Calculated properties

1. LuMnSn in P4/nmm: r2SCAN meta-GGA net magnetic moment μ 0.0 Bohr magnetons per atom
2. sodium hexachloroplumbate in P21/c: r²SCAN+rVV10 net magnetic moment μ 0.0 Bohr magnetons per atom
3. Pt2CuGe in I4/mmm: r2SCAN meta-GGA net magnetic moment μ 0.0 Bohr magnetons per atom
4. K2Co2W2O9 in I4/mmm: r2SCAN meta-GGA net magnetic moment μ 0.0 Bohr magnetons per atom
5. A7 phosphorus: DFT (PBE) net magnetic moment μ 0.0 Bohr magnetons per atom
6. GdAlGeH in P3m1: r2SCAN meta-GGA net magnetic moment μ 0.0 Bohr magnetons per atom
7. AsHF6 in P1: r²SCAN+D4 net magnetic moment μ 0.0 Bohr magnetons per atom
8. Cs2WO2F4 in C2/m: r²SCANh net magnetic moment μ 0.0 Bohr magnetons per atom
9. K3BiO4 in P2/c: DFT (PBE) net magnetic moment μ 0.0 Bohr magnetons per atom
10. K2LiDyBr6 in R3: r²SCAN+rVV10 (remark: 4f moments left out) net magnetic moment μ 0.0 Bohr magnetons per atom
11. Li2CoMn3O8 in R3m: r2SCAN meta-GGA net magnetic moment μ 0.4 Bohr magnetons per atom
12. SmMnC2 in Amm2: r2SCAN meta-GGA (remark: 4f moments left out) net magnetic moment μ 0.6 Bohr magnetons per atom
13. Li2AgSn in F-43m: r2SCAN meta-GGA net magnetic moment μ 0.0 Bohr magnetons per atom
14. TaRuGe in Pnma: r2SCAN meta-GGA net magnetic moment μ 0.0 Bohr magnetons per atom
15. ordered Rb0.2Li0.8F in F-43m: HSE06 hybrid DFT net magnetic moment μ 0.0 Bohr magnetons per atom
16. CsBaNbO4 in P-3m1: DFT (PBE) net magnetic moment μ 0.0 Bohr magnetons per atom
17. CsInO2 in R-3m: r2SCAN meta-GGA net magnetic moment μ 0.0 Bohr magnetons per atom
18. ordered K0.75Li1.25In in I222: r2SCAN meta-GGA net magnetic moment μ 0.0 Bohr magnetons per atom
19. AgMgScS3 in Imm2: r²SCAN+rVV10 net magnetic moment μ 0.0 Bohr magnetons per atom
20. Rb2KAu7 in Cmmm: r2SCAN meta-GGA net magnetic moment μ 0.0 Bohr magnetons per atom
21. Y4C2Cl5 in Immm: r²SCAN+rVV10 net magnetic moment μ 0.0 Bohr magnetons per atom
22. LuHfO2N in P21/m: HSE06 hybrid DFT net magnetic moment μ 0.0 Bohr magnetons per atom
23. rock-salt palladium hydride: r2SCAN meta-GGA net magnetic moment μ 0.0 Bohr magnetons per atom
24. LiVOF3 in P21: r²SCAN+U (remark: the magnetic order is undecided) net magnetic moment μ 0.2 Bohr magnetons per atom
25. double perovskite Ca2FeWO6: r2SCAN meta-GGA (remark: the magnetic order is undecided) net magnetic moment μ 0.4 Bohr magnetons per atom
26. Zr3Be2C3 in R3m: r2SCAN meta-GGA net magnetic moment μ 0.0 Bohr magnetons per atom
27. Rh6Be2Al5 in R-3m: r2SCAN meta-GGA net magnetic moment μ 0.0 Bohr magnetons per atom
28. Na2Fe3Cl8 in R-3m: r2SCAN meta-GGA (remark: the magnetic order is undecided) net magnetic moment μ 0.0 Bohr magnetons per atom
29. Ni2TaAl in Fm-3m: r2SCAN meta-GGA net magnetic moment μ 0.0 Bohr magnetons per atom
30. Cr5Te8 in P2/m: r2SCAN meta-GGA net magnetic moment μ 1.1 Bohr magnetons per atom; vs experiment: CrTe1.6 (alloy, C2/m): saturation moment per atom = 0.9231 μB (saturation magnetization)
31. Cs2AgTaS4 in P-1: r²SCAN+rVV10 net magnetic moment μ 0.0 Bohr magnetons per atom
32. RaFe4S7 in P1: r2SCAN meta-GGA net magnetic moment μ 0.0 Bohr magnetons per atom